First-principles data

GGA-PBEsol predicts that LiNb3O8 in P21/c has a volume of 11 Å3/atom. In experiments on LiNb3O8 (P21/c), the volume is 11.40 Å³/atom (diffraction). r²SCAN predicts that YAuO in P4/nmm has a volume of 18 Å3/atom. GAM predicts that InGaAl4As6 in Cm has a volume of 25 Å3/atom. GGA-PBEsol predicts that PSeTi in Immm has a volume of 16 Å3/atom. GGA-PBEsol gives Br4ClInK4 in I4/m a volume of 34 Å3/atom. GGA-PBEsol gives Ag4Cu4Pt5Ru in P1 a volume of 14 Å3/atom. GGA-PBEsol predicts that Al4IrNi2Ru in R-3m has a volume of 13 Å3/atom. HSE gives Sr2RhAgN in P4/mmm a volume of 22 Å3/atom. EAM (force field) gives ordered W0.625Mo0.375 in P4/mmm a volume of 16 Å3/atom. revTPSS gives Al7AsP4Sb2 in P1 a volume of 23 Å3/atom. MACE-MPA-0 (machine-learned potential) predicts that Cd4MgZn3O8 in P1 has a volume of 14 Å3/atom. PET-OMat-S (machine-learned potential) predicts that Ga2Pd2ScY in P-3m1 has a volume of 19 Å3/atom.